Calculations on Ni2GeSi (P4/nmm) (-3% biaxial strain in the (001) plane) with TASK yield a theoretical E_gap of 0.0 eV.

Calculations on InSbTe2 (P4/mmm) with PBEsol yield a theoretical E_gap of 0.0 eV.

Calculations on monoclinic SbSe2 (C2/m) with GLLB-SC yield a theoretical E_gap of 1.5 eV.

With r2SCAN, we obtain for rhombohedral Na4HgP2 (R-3m) a theoretical E_gap of 1.3 eV.

With GW (G₀W₀@HSE06), we obtain for Cs2AlInC4O12 (P-1) a theoretical E_gap of 7.4 eV.

Calculations on trigonal ordered Hf0.5Ti0.5Br3 (P-31m) (+1.5% biaxial strain in the (11-20) plane) with r²SCAN+D3(BJ) (remark: doubtful: the run may have ended in a false, metastable or unconverged electronic or spin state) yield a theoretical E_gap of 0.0 eV.

Calculations on orthorhombic ordered In0.5Ga0.5S0.5Se0.5 (Pmn2_1) (+2% biaxial strain in the (001) plane, other dimensions held) with HSE06@PBE yield a theoretical E_gap of 2.1 eV.

Calculations on tetragonal TaAs (I4_1md) (+2% uniaxial strain along [100]) with PBEsol yield a theoretical E_gap of 0.0 eV.

Calculations on monoclinic SnZn2SeS2 (C2/m) with HSEsol+SOC yield a theoretical E_gap of 0.8 eV.

Calculations on ScSeF (C2/m) with vdW-DF-cx yield a theoretical E_gap of 1.7 eV.

With r2SCAN, we obtain for BaSeF6 (C2) a theoretical E_gap of 4.7 eV.

With HISS+SOC, we obtain for tetragonal PdAu6Sn (I4/mmm) a theoretical E_gap of 0.0 eV.

With r2SCAN, we obtain for hexagonal Zr4NiGaN2 (P-6m2) (-0.75% biaxial strain in the (0001) plane) a theoretical E_gap of 0.0 eV.

With HSE06, we obtain for monoclinic Ag2PuCl6 (C2/m) a theoretical E_gap of 2.0 eV.

Calculations on orthorhombic Hf4N (Cmce) (at 10 GPa) with MS-PBEl yield a theoretical E_gap of 0.0 eV.

Calculations on Sc8Si (I4/mmm) (on the lattice of Hf8Si) with HSE06 yield a theoretical E_gap of 0.0 eV.

With rev-vdW-DF2, we obtain for tetragonal CHN (at 2 GPa) a theoretical E_gap of 6.0 eV.

Calculations on 6R-TaSe2 (R3m) (+1% uniaxial strain along [11-20], other dimensions held) with rVV10 yield a theoretical E_gap of 0.0 eV. Experiment gives unstrained TaSe2 (phase not stated) a band gap of 0 eV (a metal, no gap).

With PBEsol, we obtain for NiCuAl2 (Imm2) (+3% biaxial strain in the (001) plane) a theoretical E_gap of 0.0 eV.

With HSE06+D3(BJ), we obtain for orthorhombic TaSe5 (Cmcm) a theoretical E_gap of 0.0 eV.

Calculations on C26H17F2NO4 (P-1) with LDA yield a theoretical E_gap of 2.8 eV.

Calculations on C4H20Cl6Ir2O6 (P-1) (-1.5% uniaxial strain along [100]) with HSE06+D3 yield a theoretical E_gap of 3.7 eV.

Calculations on monoclinic ordered PtSi0.25Ge0.75 (Pm) (-1% biaxial strain in the (100) plane) with r2SCAN yield a theoretical E_gap of 0.0 eV.

Calculations on monoclinic BaCaGeS4 (P2_1/m) (-1% uniaxial strain along [100]) with evGW0@PBEsol yield a theoretical E_gap of 4.1 eV.

Calculations on monoclinic C28H18N2O2 (P2_1/c) (at 4.5 GPa) with rev-vdW-DF2 (remark: doubtful: the gap is so narrow that the bands may be crossed or inverted) yield a theoretical E_gap of 0.1 eV. In the lab, C28H18N2O2 (P21/c) shows an optical gap of 1.7 eV (film, UV-vis absorption edge).

With HSE06, we obtain for tetragonal Pb3Zn3S2Te4 (P4mm) (on the lattice of Pb3Cd3S2Te4) a theoretical E_gap of 0.0 eV.

Calculations on trigonal SnMo3SSe7 (P3m1) with HSE12s yield a theoretical E_gap of 0.0 eV.

With HSE06@PBE, we obtain for PbSb2O6 (P-31m) (at 2.5 GPa) a theoretical E_gap of 3.2 eV. Experiment gives PbSb2O6 (P-31m) at ambient pressure a band gap of 3.54 eV (powder, UV-vis diffuse reflectance).

Calculations on NaBaTiBiO6 (F-43m) (+1% biaxial strain in the (001) plane, other dimensions held) with GW (G₀W₀@PBE) yield a theoretical E_gap of 2.2 eV.

Calculations on triclinic C6H12O2 (P-1) with HSE06+D3 yield a theoretical E_gap of 7.2 eV.

Calculations on trigonal Cu2Al3 (P-3m1) (+1.6% biaxial strain in the (10-10) plane, other dimensions held) with HSE06 yield a theoretical E_gap of 0.0 eV.

With HSE06, we obtain for monoclinic MgCd2Sc6Al3 (C2/m) (on the lattice of MgCd2Sc6In3) a theoretical E_gap of 0.0 eV.